Computed values

When cubic HfSrO3 is calculated with HSE06, the theoretical smallest direct gap is 5.626 eV. When HfSrO3 (Pnma) is measured, the band gap is 6.1 eV (film, spectroscopic ellipsometry). When Li2MnN2 [P-3m1] (+1.5% uniaxial strain along [1-100], other dimensions held) is calculated with PBEsol (remark: without LO-TO splitting), the highest zone-center phonon frequency is 664 cm⁻¹.